DFT results

compound  space group  case  experiment  functional  remark  result
Zn2SSe  P3m1  -  -  r²SCAN  -  density 4.753 g cm⁻³; mean NN distance 2.364 Å; lattice parameter along the a axis 3.901 Å; cell parameter along the c axis 6.410 Å; avg. NN distance at the Zn site (4 neighbors) 2.395 Å
lanthanum manganese oxide LaMnO3  R-3  -  LaMnO3 (Pnma): density = 6.57 g/cm³  PBEsol  not the ground state  density 6.930 g cm⁻³; mean NN distance 2.016 Å; lattice parameter along the a axis 5.526 Å; cell parameter along the c axis 13.15 Å; avg. NN distance at the Mn site (6 neighbors) 1.971 Å
Al2B4N5Sb  Amm2  -  -  rev-vdW-DF2  -  density 3.175 g cm⁻³; mean NN distance 1.603 Å; lattice parameter along the a axis 5.392 Å; unit-cell parameter b 2.620 Å; cell parameter along the c axis 21.40 Å; mean distance between the Sb site and its first-shell neighbors 2.383 Å
TaSiC2  P63mc  P3m1 site ordering, fraction of unlike pairs = 50%  -  PBE  -  density 7.766 g cm⁻³; mean NN distance 1.970 Å
TaNb3S8  P3m1  -  -  PBE+D3(BJ)  -  density 5.426 g cm⁻³; mean NN distance 2.464 Å; lattice parameter along the a axis 3.300 Å; cell parameter along the c axis 23.24 Å; avg. NN distance at the S site (3 neighbors) 2.465 Å
Sn2SSe  R-3m  -  -  PBEsol  -  density 5.814 g cm⁻³; mean NN distance 2.899 Å; lattice parameter along the a axis 4.131 Å; cell parameter along the c axis 20.20 Å; avg. NN distance at the Sn site (6 neighbors) 2.920 Å
H2CoO2  Cm  -  H2CoO2 (β, C6 type, P-3m1): density = 3.81 g/cm³  PBEsol  -  density 4.256 g cm⁻³; mean NN distance 1.199 Å; lattice parameter along the a axis 5.977 Å; unit-cell parameter b 9.438 Å; cell parameter along the c axis 2.920 Å; ∠(a, c) of the conventional cell 118.3 degrees
BaSrHfSnO6  F-43m  uniaxially strained by -0.75% along [110]  -  PBEsol  -  density 7.439 g cm⁻³; mean NN distance 2.215 Å; min. O–1NN distance 2.047 Å; longest O–X distance (X = first-shell neighbor) 2.058 Å; mean transverse strain ε_trans 0.201 %
CO2  C2/c  -  CO2 (solid, Pa-3): density = 1.56 g/cm³ (solid)  PBEsol  -  density 3.160 g cm⁻³; mean NN distance 1.373 Å; lattice parameter along the a axis 7.156 Å; unit-cell parameter b 3.887 Å; cell parameter along the c axis 7.268 Å; ∠(a, c) of the conventional cell 113.8 degrees
tungsten titanium telluride WTi3Te8  Imm2  -  -  rev-vdW-DF2  -  density 6.990 g cm⁻³; mean NN distance 2.766 Å; lattice parameter along the a axis 3.665 Å; unit-cell parameter b 27.35 Å; cell parameter along the c axis 6.390 Å; avg. NN distance at the Ti site (6 neighbors) 2.781 Å
aluminum antimonide AlSb  F-43m  -  density = 4.26 g/cm³ (300 K), a = 6.136 Å (zincblende, 298 K)  PBEsol  -  density 4.232 g cm⁻³; mean NN distance 2.666 Å; lattice parameter along the a axis 6.157 Å; avg. NN distance at the Al site (4 neighbors) 2.666 Å
hafnium tantalum silicide HfTaSi  Pnma  -  -  PBEsol  -  density 12.46 g cm⁻³; mean NN distance 2.628 Å; lattice parameter along the a axis 6.914 Å; unit-cell parameter b 3.572 Å; cell parameter along the c axis 8.363 Å; avg. NN distance at the Ta site (6 neighbors) 2.668 Å
sodium calcium zirconium oxide Na2CaZrO4  P-1  -  -  PBEsol  -  density 3.884 g cm⁻³; mean NN distance 2.192 Å; lattice parameter along the a axis 6.648 Å; unit-cell parameter b 7.423 Å; cell parameter along the c axis 7.438 Å
Hf3SnO8  P-4m2  -  -  LDA  -  density 10.09 g cm⁻³; mean NN distance 2.036 Å; lattice parameter along the a axis 3.532 Å; cell parameter along the c axis 10.32 Å; avg. NN distance at the Sn site (8 neighbors) 2.210 Å
lead zirconium tin oxide Pb2ZrSnO6  Fm-3m  -  -  PBE  -  density 8.355 g cm⁻³; mean NN distance 2.241 Å; lattice parameter along the a axis 8.304 Å; avg. NN distance at the Zr site (6 neighbors) 2.088 Å
Co-Al compound Co3Al  Pmmn  -  -  PBEsol  -  density 7.746 g cm⁻³; mean NN distance 2.452 Å; lattice parameter along the a axis 4.052 Å; unit-cell parameter b 4.999 Å; cell parameter along the c axis 4.313 Å; avg. NN distance at the Co site (12 neighbors) 2.489 Å
LuSbO4  P21212  -  -  PBE  -  density 7.738 g cm⁻³; mean NN distance 2.030 Å; lattice parameter along the a axis 4.926 Å; unit-cell parameter b 5.310 Å; cell parameter along the c axis 5.920 Å; avg. NN distance at the Sb site (7 neighbors) 2.233 Å
HfNi5  F-43m  -1.5% uniaxial strain along [110]  -  PBE  -  density 10.60 g cm⁻³; mean NN distance 2.465 Å; min. Ni–1NN distance 2.309 Å; longest Ni–X distance (X = first-shell neighbor) 2.902 Å; mean transverse strain ε_trans 0.447 %
Mn-Co-Fe compound MnCoFe6  R-3m  -  -  PBEsol  -  density 8.592 g cm⁻³; mean NN distance 2.412 Å; lattice parameter along the a axis 3.939 Å; cell parameter along the c axis 19.37 Å; avg. NN distance at the Fe site (8 neighbors) 2.415 Å
L10 PdZn  P4/mmm  -  a = 2.899, c = 3.346 Å (diffraction)  PBE  -  density 9.866 g cm⁻³; mean NN distance 2.675 Å; lattice parameter along the a axis 2.902 Å; cell parameter along the c axis 3.433 Å; avg. NN distance at the Pd site (12 neighbors) 2.751 Å
Ag-Cu-Bi compound AgCu2Bi  F-43m  -  -  PBEsol  -  density 10.66 g cm⁻³; mean NN distance 2.821 Å; lattice parameter along the a axis 6.515 Å; avg. NN distance at the Bi site (8 neighbors) 2.821 Å
Ta-Pt-Al compound TaPtAl2  Pmc21  -  -  PBEsol  -  density 11.44 g cm⁻³; mean NN distance 2.710 Å; lattice parameter along the a axis 4.526 Å; unit-cell parameter b 5.674 Å; cell parameter along the c axis 4.861 Å; avg. NN distance at the Ta site (12 neighbors) 2.814 Å
TiW3Co8  P-4m2  -  -  PBEsol  -  density 12.74 g cm⁻³; mean NN distance 2.431 Å; lattice parameter along the a axis 4.622 Å; cell parameter along the c axis 6.533 Å; avg. NN distance at the W site (16 neighbors) 2.737 Å
zinc gallium carbide Zn2Ga2C3  R3m  -  -  PBEsol  -  density 5.972 g cm⁻³; mean NN distance 2.007 Å; lattice parameter along the a axis 3.367 Å; cell parameter along the c axis 26.02 Å; avg. NN distance at the Ga site (4 neighbors) 2.072 Å
niobium ruthenium molybdenum carbide NbRu4MoC6  P-6m2  -  -  PBEsol  -  density 9.250 g cm⁻³; mean NN distance 2.140 Å; lattice parameter along the a axis 2.893 Å; cell parameter along the c axis 16.47 Å; avg. NN distance at the Ru site (6 neighbors) 2.145 Å
palladium cobalt nickel silicide PdCo2NiSi8  C2/m  -  -  r²SCAN  -  density 5.285 g cm⁻³; mean NN distance 2.301 Å; lattice parameter along the a axis 12.73 Å; unit-cell parameter b 3.797 Å; cell parameter along the c axis 6.680 Å; ∠(a, c) of the conventional cell 98.88 degrees
AuGaNI  R3m  -  -  r²SCAN  -  density 7.655 g cm⁻³; mean NN distance 2.499 Å; lattice parameter along the a axis 3.167 Å; avg. NN distance at the I site (6 neighbors) 3.167 Å
Ge2N2O  Cmc21  -  a = 9.312, b = 5.755, c = 5.105 Å (diffraction, on the paper's own axes)  PBE  -  density 4.399 g cm⁻³; mean NN distance 1.804 Å; lattice parameter along the a axis 9.434 Å; unit-cell parameter b 5.847 Å; cell parameter along the c axis 5.181 Å; avg. NN distance at the Ge site (4 neighbors) 1.831 Å
SrSbSe3  R-3  -  -  PBE+D3(BJ)  -  density 4.696 g cm⁻³; mean NN distance 2.637 Å; lattice parameter along the a axis 7.185 Å; cell parameter along the c axis 21.18 Å; avg. NN distance at the Sr site (6 neighbors) 3.155 Å
Au-Bi compound Au3Bi2  P-3m1  -  -  PBE  -  density 13.32 g cm⁻³; mean NN distance 2.866 Å
scandium gallium nitride ScGaN2  Imma  -  -  PBEsol  -  density 5.699 g cm⁻³; mean NN distance 2.148 Å; lattice parameter along the a axis 6.218 Å; unit-cell parameter b 8.685 Å; cell parameter along the c axis 6.159 Å
Ti-Ta-Nb-Rh compound TiTaNb2Rh4  Amm2  -  -  PBEsol  -  density 11.29 g cm⁻³; mean NN distance 2.634 Å; lattice parameter along the a axis 4.233 Å; unit-cell parameter b 7.068 Å; cell parameter along the c axis 8.125 Å; mean distance between the Rh site and its first-shell neighbors 2.875 Å